DFT results

Crystal & Space group & System & Functional & Remark & Result & experiment \\
\hline
InAu2ZnAl & P3m1 & - & PBEsol+D3(BJ) & - & average volume per atom 18.3 Å3/atom & - \\
rock-salt CdS & - & - & SCAN+rVV10 & - & average volume per atom 20.0 Å3/atom & CdS (F-43m): volume 24.81 Å³/atom (diffraction) \\
HfS2 & P63mc & - & vdW-DF3-opt2 & - & min. optical phonon freq. at Γ (imag. as negative) 24.89 1/cm & - \\
BaHBrCl & Pm & biaxial ε∥ = -1%, (001) plane & PBEsol & - & average volume per atom 25.6 Å3/atom & - \\
Ag4AuSn & C2 & -3.6% [001] uniaxial strain & r2SCAN & doubtful & strain energy Es 5.227 meV per atom & - \\
Ti2PtAl5 & Cmmm & - & optB88-vdW & - & average volume per atom 15.4 Å3/atom & - \\
rhombohedral BaBiO3 & R-3 & ε = +1.6% along [0001], all other strain components zero & optB88-vdW & doubtful: the gap is so narrow that the bands may be crossed or inverted & calculated direct band gap 0.765 eV & - \\
Ga4NP2As & Pmm2 & - & HSE06 & - & calculated direct band gap 0.947 eV & - \\
ZrTi2Se6 & R-3 & +1.5% biaxial strain in the (0001) plane & r²SCAN+D3(BJ) & - & strain energy Es 4.190 meV per atom; avg. in-plane stress (+ = tension) 1.970 GPa & - \\
Ru2Pt & I4/mmm & - & SOGGA & - & electronic density of states near the Fermi level (within about 0.2 eV) 0.867 states/eV per atom; Fermi velocity averaged over the Fermi surface 5.486 10⁵ m/s; direction-averaged Drude plasma frequency 7.763 eV; intraband plasma energy for polarisation parallel to the basal plane 8.529 eV; free-carrier plasma energy in the c direction 5.941 eV; bulk resistivity × MFP, directional mean 5.338 10⁻¹⁶ Ω m² & - \\
rutile SnO2 & - & biaxial ε∥ = -0.75%, (100) plane & r2SCAN & - & calculated E_gap 1.86 eV & SnO2 (P42/mnm): band gap 3.5 eV (n-type electrode) \\
VZn2Ga & P4/mmm & - & PBEsol+DMFT & - & calculated E_gap 0.00 eV & - \\
HfPtSi & Pnma & - & r2SCAN & - & heat of formation -1.17 eV per atom & - \\
Mn4AlC & I422 & - & HSE06 & - & electronic density of states near the Fermi level (within about 0.2 eV) 0.354 states/eV per atom & - \\
NiSiGe & Pmn21 & - & LDA & - & electronic density of states near the Fermi level (within about 0.2 eV) 0.337 states/eV per atom & - \\
PtCd3 & P4/mmm & - & r2SCAN & - & K0 84 GPa & - \\
WC-type NbN & - & -3% [11-20] uniaxial strain & vdW-DF3-opt2 & - & electronic density of states near the Fermi level (within about 0.2 eV) 0.102 states/eV per atom; strain energy Es 16.88 meV per atom; σ (uniaxial, tension positive) -16.98 GPa & - \\
InGaO2 & C2/c & - & MACE-MPA-0 (machine-learned potential) & - & heat of formation -1.44 eV per atom & - \\
CuGaC4P3N & R3m & - & r²SCAN+D3(BJ)-ATM & doubtful: the cell and its end members may not have kept one structure & ΔE_mix vs. P-43m CuGaC4N4 and P-43m CuGaC4P4 -30.61 meV per atom & - \\
ZrTi2Ru3 & P4/mmm & - & HSE06 & - & elastic tensor component C33 455.9 GPa; elastic tensor component C44 90.76 GPa; isotropic Poisson ratio (VRH) 0.278; longitudinal wave velocity of the polycrystalline aggregate 6.550 km/s; polycrystalline shear wave velocity 3.631 km/s; Debye temperature derived from elastic moduli 486.0 K & - \\
CsRbK2CdAs2 & R3m & - & PBEsol & - & min. optical phonon freq. at Γ (imag. as negative) 29.95 1/cm & - \\
HfPtNiCu & Pmmm & - & SevenNet-0 (machine-learned potential) & - & min. optical phonon freq. at Γ (imag. as negative) 74.98 1/cm & - \\
MgZn2S2Se & Imm2 & with the lattice vectors of CdZn2S2Se & PBEsol & - & calculated E_gap 1.87 eV & - \\
Mg3ZnO4 & P-43m & 16 GPa & PBEsol & without LO-TO splitting & ω_max(Γ) 629 1/cm & - \\